According to r2SCAN+rVV10, AlSe6Zr2 (P2_1/m) has a formation energy per atom of -1.31 eV/atom.
At the a test of r2SCAN+U's magnetic order (no splitting calculated) level, Bi3O32V16 (P1) (remark: not an altermagnet) shows an average altermagnetic spin splitting (HSE06) of 0.000 eV.
According to r2SCAN+U+rVV10, F2SeV (R-3m) has a computed E_gap of 0.00 eV.
According to HSE, LiCuTe (P63mc) has a computed E_gap of 1.95 eV.
According to r²SCAN, CaCoMgS4Sn (P3m1) has a formation energy per atom of -1.22 eV/atom.
In the lab, MnPRb (P4/nmm) shows an ordered moment of 3.87 μB (powder, for Mn, 12.5 K, neutron diffraction). According to r2SCAN+rVV10, MnPRb (I4/mmm) has a site magnetic moment (max.) of 3.72 μB, a magnetic polarization J of 0.00 T, an absolute value of the spin polarization at EF of 0.00 % and an energy by which FM order is favored over the best competing order of -411.8 meV per magnetic atom.
According to r2SCAN+rVV10, Ga2AlSbSe3 (Cm) has a bulk modulus B of 49 GPa.
At the r²SCAN level, Ga3N5W (Pc) (NM calculation) shows a crystal density of 7.44 g/cm^3 and a cohesive energy of 5.02 eV/atom.
According to r2SCAN+U+rVV10, CuFeGaRhO5 (P3m1) (remark: with a gain too small to trust) has a spin-spiral twist rate q of 764 ° per nm.
At the r²SCAN level, CoSiZn2 (P2_1) shows a volume per atom of 12.3 Å^3/atom.
According to r²SCAN, BaMgO2 (Pnma) has a crystal density of 5.39 g/cm^3, a decomposition energy (negative if stable) of 101 meV/atom and a cohesive energy of 5.12 eV/atom.
According to r²SCAN, rock-salt CTi (Fm-3m) has a total magnetic moment per atom of 0.00 μ_B/atom.
According to r2SCAN+rVV10, CaMg4Te5 (I-4) has a shear modulus G of 10 GPa and a Young's modulus of 27 GPa.
At the r²SCAN level, GaHfMgO6Sc (R3) (NM calculation) shows a formation energy per atom of -3.16 eV/atom.
At the r²SCAN level, Cu3Ni2 (P-3m1) (remark: the magnetic order is undecided) shows a total magnetic moment per atom of 0.00 μ_B/atom.
According to r2SCAN+U, Fe2O5P (P4_122) has a maximum altermagnetic spin splitting of 0.62 eV, an average altermagnetic spin splitting of 0.219 eV and an E(lowest non-altermagnetic order) − E(lowest altermagnetic order) of 26.0 meV per magnetic atom.